DFT results

compound, symmetry, system, method, remark, result, expt.
dissociative electron capture by gaseous SnCl2(NH2)2 to give SnCl(NH2)2 + Cl⁻, -, -, ωB97M-V//ωB97X-D3(BJ), not checked against measurements, thermochemical reaction threshold ΔE(0 K) 0.21 eV, -
an O vacancy holding one H in amorphous Ga-Zn oxide (Ga:Zn = 1:2), -, "charge 0, with H bonded to Zn at 1.64 Å, Zn at 1.82 Å, and 2.62 Å from the nearest O", r2SCAN, a learned potential made the glass, Bader charge of the hydrogen atom -0.37 e, -
hcp Re, P63/mmc, -, PBEsol, the lattice has imaginary phonons at 295 K in one or more functionals, unit-cell edge length a 2.751 Å; cell length c 4.4421 Å, "a = 2.761, c = 4.456 Å (295 K, x-ray diffraction)"
an adatom of Sn on free-standing monolayer 2H-MoTe2, -, -, HSE06, -, most stable charge state for EF at midgap 0.00 e; highest stable charge state 1 e; lowest thermodynamically stable charge state 0.00 e, -
B1-phase GaN with Mg occupying 33.3% and Nb occupying 16.7% of cation sites, -, "0 GPa, Ga24Mg16Nb8N48 quasirandom supercell, single configuration", r2SCAN+rVV10, this method missed its lab check, energy relative to the wurtzite phase 225.3 meV per formula unit, -
the aqueous cleavage of the Si-Si bond of Si(SiH3)F2-SiH3 (a cluster model of silicon) by water (helped by F⁻), -, "3 further explicit waters, etchant at 1 mol/L, associative path", PBE0-D3(BJ)/SMD//B3LYP-D4, this method missed its lab check; the change with temperature is unreliable, log10 of the Eyring rate constant per bond (s⁻¹) at 80 °C and 1 M etchant 3.2, -
the product complex of the gas-phase abstraction Pt(acac)2 + OH → Pt(CH3C(O)CHC(CH2)O)(acac) + H2O, -, doublet; acac: acetylacetonate, ωB97M-V//ωB97X-D3(BJ), not checked against measurements, enthalpy relative to the separated reactants at 298 K -120.0 kJ/mol, -
"amorphous multicomponent oxide with In, Ga and Zn cations in a mole ratio of 3:1:2", -, "Ga atom (bonded to 4 O; 3.30 Å from the defect) at an O vacancy (charge +2; the missing O was bonded to 2 In and 2 Zn; nearest metals Zn at 2.1 Å, In at 2.4 Å, In at 2.5 Å, Zn at 2.5 Å and In at 3.2 Å)", r2SCAN, "not checked against measurements; a learned potential made the glass; without the cell's charged background, about 0.2 eV higher per unit of positive charge; with the core hole its sign may differ", "Ga 1s BE shift (initial state only) vs. mean Ga BE of the defect-free film -0.06 eV; ΔEB(Ga 1s, initial state) with respect to the same site in the defect-free cell -0.03 eV", -
InGaZnO4, P2/m, "substitutional P on the O site, Ga and Zn ordered in rows, charge 0, spin 1/2, on the O site with 2 Ga and 2 Zn at a mean 2.03 Å, about Cs symmetry, nucleus: O with 1 Ga at 1.84 Å and 2 Zn at 1.95 to 1.98 Å, 2.87 Å from the atom with the most spin, mean of 2 alike", HSE06, this charge is never the stable one, atomic p spin population ρp (PAW sphere) 0.061 electrons, -
the reaction MoBr* + H* → Mo* + HBr* on Mo(111), -, -, RPBE//rev-vdW-DF2, this method puts whole depositions too far uphill, reaction energy with each species adsorbed separately 2.49 eV, -
reaction Mo((CH3)3CN)(N(CH3)2)* → Mo((CH3)3CN)* + N(CH3)2* on Mo/N-terminated β-Mo2N(001), -, -, harmonic transition-state theory on r2SCAN+rVV10//rev-vdW-DF2, the same calculation in rev-vdW-DF2 missed its lab check on barriers; the program warned about an electronic state, "log10(k1/s⁻¹), forward step, T = 200 °C -1.0; log10(k1/s⁻¹), forward step, T = 300 °C 1.4; log10(k1/s⁻¹), forward step, T = 400 °C 3.1; log10 of the reverse rate coefficient in s⁻¹ per surface site at 300 °C, for unit coverages of the reacting species 11.9", -
MeCHO adsorbed on β-Si3N4(0001) with 6.0 NH2 and 6.0 NH per nm², -, "coverage 0.67 per nm², intact", r2SCAN+rVV10, "at best metastable, as a reacted form is lower in r2SCAN+rVV10", "total Bader charge summed over the adsorbate atoms, net of nuclear charge -0.01 e; VL shift upon adsorption 0.04 eV", -
"hydroxylated α-Al2O3(0001), with 15.3 bridging OH per nm²", -, "band of the bend of OH bonded to two Al (the higher in wavenumber of 2 such; 21 modes per cell), 1.4 nm² cell", PBEsol, "not checked against measurements; rough, from few k-points", total in-plane IR intensity per cell (both components added) 2000 km/mol, -
monoclinic ZrO2, P21/c, "Sb on Zr's site, charge 0, spin 1/2, about C1 symmetry, nucleus: Sb with 6 O at 2.01 to 2.30 Å, part of the defect and with the most spin", HSE06, this charge is never the stable one; the isotropic part lacks core polarization, ¹²¹Sb isotropic hyperfine parameter a 16103 MHz; anisotropic ¹²¹Sb hyperfine constant b (A∥ = a + 2b) 78.5 MHz, -
ZB GaAs, -, "interstitial H complexed with substitutional Si on the As site, charge 0, atom: Si with 1 H at 1.53 Å and 3 Ga at 2.38 Å, part of the defect", r2SCAN, -, ground-state Bader charge of Si 0.37 e, -
amorphous In-Ga-Zn oxide (In:Ga:Zn = 1:1:2), -, "In atom (neighbours O at 2.09, 2.16, 2.18, 2.24 and 2.34 Å; H at 2.20 Å; nearest metal Zn at 2.91 Å; 2.09 Å from the defect) at an O vacancy holding one H (charge 0; as H on metal; the missing O was bonded to 1 In, 1 Ga and 2 Zn; nearest metals Zn at 1.9 Å, Ga at 2.0 Å, In at 2.1 Å, Zn at 2.3 Å and Zn at 3.4 Å)", r2SCAN, not checked against measurements; a learned potential made the glass; it may ionize in a larger cell; this method's Ga and In couplings were 30 to 70% too small in two measured radicals; the isotropic part lacks core polarization; this form is never the stable one in HSE06, ¹¹⁵In isotropic hyperfine coupling constant 107 MHz; ¹¹⁵In A-tensor principal value (smallest by absolute value) 104 MHz; ¹¹⁵In hyperfine interaction along the principal axis of second-strongest coupling 104 MHz; ¹¹⁵In A-tensor principal value (largest by absolute value) 111 MHz, -
gas-phase reaction Si(CH3)3(NHSi(CH3)3) + cyclo[NHSiH2NHSiH2] → Si(CH3)3(cyclo[NSiH2NHSiH2]) + Si(CH3)3(NH2), -, second reactant: a molecular model of a silazane ring of two Si; surface modeled: silicon nitride, ωB97M-V//ωB97X-D3(BJ), not checked against measurements; a structure keeps a stray imaginary mode, enthalpy of the singlet transition state relative to the separated reactants at 298 K 140.7 kJ/mol, -
gaseous tris(tert-butyl)gallium (Ga(tBu)3), -, "Ga atom (bonded to 3 C), in the isolated-molecule limit", r2SCAN+rVV10, -, d(Ga–C) 2.02 Å, -
reaction SiOCH(CH2N(CH3)2)(CH3)* → dmap* + Si* on Ni(111), -, dmap: 1-dimethylamino-2-propoxide, rev-vdW-DF2, this method missed its lab check, "intrinsic activation energy of the surface step, from the adsorbed reactant 1.11 eV", -
"Pca2₁ ZrO2 with 9.38% Zn on cation sites, compensated by vacancies on 4.69% of O sites", -, "0 GPa, Zr29Zn3O61 quasirandom supercell, single configuration", r2SCAN+rVV10, -, volume per cation site 33.81 Å^3; ⟨δ_polar⟩ of the anions from fluorite sites 0.250 Å, -
one Cu atom on a substrate-free 1H-TaS2 single layer with an isolated S vacancy in the upper atomic plane of S, -, -, rev-vdW-DF2, the same calculation in r2SCAN+rVV10 missed its lab check, "binding energy at the global-minimum site with respect to the free atom, positive if bound 3.07 eV; energy of the transition state for crossing the sheet, with the free atom as zero -0.32 eV; energy at the most stable site relative to bulk Cu 0.53 eV; transition-state energy for passing through the sheet, relative to bulk Cu 3.28 eV; energy of the lowest-energy site referenced to the adatom on the pristine sheet -0.01 eV; relative energy of the pass-through transition state (zero: adatom on pristine sheet) 2.74 eV", -
the reaction 12 Al(CH3)2Cl(g) + ScBr3(g) → Al3Sc(s) + 6 Al(CH3)Cl2(g) + 3 AlBr(g) + 18 CH3(g), -, -, RPBE//rev-vdW-DF2, "this method missed its lab check, putting depositions too far uphill", "ΔE_rxn (electronic) 34.79 eV; free energy change of the reaction at 200 °C, 1 bar of each gas 24.62 eV; free energy change of the reaction at 300 °C, 1 bar of each gas 22.85 eV; free energy change of the reaction at 400 °C, 1 bar of each gas 21.09 eV", -
ScN, Fm-3m, (111) coherent twin boundary with a cation twin plane, PBEsol on r2SCAN geometries, not checked against measurements, planar fault energy 875 mJ/m², -
LuNiP, P6_3/mmc, r2SCAN-optimized geometry, HSE06 + Boltzmann transport with a constant mean free path, the same calculation in r2SCAN missed its lab check, single-band carrier concentration at 295 K from the absolute value of the mean RH 5.30 ×10²² cm⁻³; Hall-effect mobility at 295 K per nm of carrier mean free path 0.637 cm² V⁻¹ s⁻¹, -
HfZrO4, Pc, "O vacancy complexed with the O vacancy, polar orthorhombic phase, Hf and Zr in alternate (001) planes, charge -1, spin 1/2, on the O site with 2 Hf and 2 Zr at a mean 2.19 Å and the O site with 2 Hf and 2 Zr at a mean 2.19 Å, about C1 symmetry", r2SCAN on HSE06 geometries, this charge is never the stable one, total spin population on the Hf atoms 0.24 electrons; total spin population on the O atoms 0.26 electrons; total spin population on the Zr atoms 0.50 electrons, -
amorphous In-Ga-Zn oxide (In:Ga:Zn = 4:1:1), -, "O atom (neighbours Ga at 1.80 Å (which has 4 O), In at 2.13 Å (6 O), In at 2.14 Å (6 O)), defect-free, quenched sample 4, 1 eV broadening, energy scale calibrated to ZnO's measured peak", LAK with a full core hole on r2SCAN geometries, such values missed their lab check; a learned potential made the glass, onset energy of the oxygen K-edge NEXAFS spectrum at the 0.25 Mb level 532.03 eV; intensity-weighted mean energy of the O K-edge absorption (528–548 eV) 538.19 eV; O K-edge NEXAFS peak position (1st of 2) 533.9 eV; photon energy of O K-edge absorption peak 2 of 2 537.7 eV, -
amorphous Si2N2O, -, "one triplet O2 molecule, at one cell's lowest site, centred 2.42 Å from the nearest atom of the undisturbed glass, closest contact O to O 2.54 Å, at rest", r2SCAN+rVV10, a learned potential made the glass; the search can miss sites where the gas takes an electron or reacts, "maximum guest harmonic frequency in the frozen-host approximation 1610 cm⁻¹; guest harm. vib. freq. (2nd highest, glass fixed) 230 cm⁻¹; 3rd highest guest harmonic frequency in the frozen-host approximation 210 cm⁻¹; guest harm. vib. freq. (4th highest, glass fixed) 180 cm⁻¹; guest harm. vib. freq. (5th highest, glass fixed) 140 cm⁻¹; guest harm. vib. freq. (6th highest, glass fixed) 100 cm⁻¹", -
gaseous AlH(SMe)⁺, -, cation of: hydrido(methanethiolato)aluminium, ωB97M-V//ωB97X-D3(BJ), -, ground-state 2S + 1 value 1, -
gas-phase dissociative ionization e⁻ + SiH3(dmp) → SiH2(dmp)⁺ + H + 2 e⁻, -, dmp: 3-dimethylaminopropyl, PBE0-D3(BJ)//ωB97X-D3(BJ), not checked against measurements, thermochemical reaction threshold ΔE(0 K) 7.89 eV, -
SnClI2⁻ formation by electron attachment to gas-phase SnClI3 with loss of a neutral iodine atom, -, -, B2GP-PLYP-D3(BJ)//ωB97X-D3(BJ), not checked against measurements, thermochemical reaction threshold ΔE(0 K) -1.61 eV, -
gaseous Zr(NEt2)4⁻, -, "doublet, anion of: tetrakis(diethylamido)zirconium", ωB97X-D3(BJ), more diffuse functions might bind the anion more; the ion is at best metastable, zero point energy (ZPE) 15.018 eV, -
monoclinic P21/c Hf0.5Zr0.5O2 with uncompensated V_O on 1.56% of the O sites, -, "0 GPa, Hf16Zr16O63 quasirandom supercell, single configuration", r2SCAN, not checked against measurements, short lattice constant of the pseudocubic cell 5.132 Å; intermediate-length cell edge in the pseudocubic setting 5.206 Å; longest pseudocubic lattice parameter 5.304 Å, -